Compound, Space group, System, Functional, Remark, Result, observed
LiMgFeF₆ (lithium magnesium iron fluoride), P3̄1c, -, r2SCAN, -, total magnetic moment per atom 0.6 μ_B/atom, -
RbCuVN₂ (rubidium copper vanadium nitride), P4̄m2, -, PET-OMat-S (machine-learned potential), -, lowest q = 0 optical phonon frequency ν_opt (minus sign if imaginary) 58.14 cm-1, -
ordered W₀.₅Mo₀.₅S₂, -, "2D sheet, biaxially strained in plane by -0.75%", PBE, -, mean nearest-neighbour (NN) spacing 2.409 Å; distance between the outermost atomic planes 3.152 Å; shortest Mo nearest-neighbour distance 2.410 Å; distance from molybdenum to the furthest atom in its first coordination sphere 2.416 Å, -
CO₂, P6₄22, -, PW91, -, computed E_g (direct) 5.992 eV, -
BAl₅N₅As, P3m1, -, rVV10, -, computed band gap E_g 0.0 eV, -
Cd₂Si₂As₃I₃, Cm, -, revPBE, -, computed band gap E_g 0.0 eV, -
TiN (titanium nitride), -, uniaxially strained by +3% along [001], PBE, -, mean density of states in a window of roughly ±0.2 eV centred on E_F 0.438 states/eV per atom; average Fermi velocity 6.804 10⁵ m/s; E_strain 12.64 meV/atom; stress along the uniaxial loading direction (positive for tension) 13.51 GPa, -
ordered PbS₀.₅Se₀.₅, P4/mmm, -, r2SCAN, doubtful: it includes the strain energy of another functional's geometry, energy relative to the R3m phase -249.6 meV/atom, -
intermetallic NdLaCo₁₀, Pmmm, "(100) biaxial strain, ε = -1%", PBE, -, computed band gap E_g 0.0 eV, -
ordered Hf₀.₇₅Ti₀.₂₅O₂, I4̄2m, -, vdW-DF-cx, -, direction-averaged hole mass m_h (harmonic mean) 1.553 m_0, -
thortveitite (Sc2Si2O7), C2/m, -, PBE, -, density ρ 3.306 g/cm3; mean nearest-neighbour (NN) spacing 1.723 Å; lattice parameter along the a axis 6.551 Å; b 8.578 Å; lattice parameter c 4.733 Å; lattice parameter β (conventional cell) 102.9 degrees, "density 3.39 g/cm³, a = 6.503, b = 8.498, c = 4.682 Å (structure refinement, on the paper's own axes)"
Al₄HfZrC₅ (aluminum hafnium zirconium carbide), R3m, -, PET-OMat-S (machine-learned potential), -, Voigt–Reuss–Hill shear modulus 129.6 GPa; E_VRH 314.8 GPa; elastic tensor component C11 364.9 GPa; elastic tensor component C12 121.0 GPa; elastic tensor component C13 80.15 GPa; elastic tensor component C33 365.1 GPa, -
BaSrTi₂O₆ (barium strontium titanium oxide), Fm3̄m, "(001) biaxial strain, ε = -3%", PBE, -, average volume per atom 12 Å³/atom, -
PbSi₅N₈, R3̄m, -, GFN1-xTB (tight binding), -, bulk elastic modulus 210 GPa, -
VZn2Ge, P4/mmm, -, r2SCAN, -, mean density of states in a window of roughly ±0.2 eV centred on E_F 0.448 states/eV per atom; average Fermi velocity 4.845 10⁵ m/s; spin polarization around the Fermi energy 32.81 %; maximum atom-resolved spin moment 1.629 Bohr magnetons, -
InGaSeTe, P3m1, +1.8% shear strain between [11-20] and [1-100], PET-OMat-S+D3(BJ) (machine-learned potential), -, E_strain 0.651 meV/atom; τ 0.396 GPa, -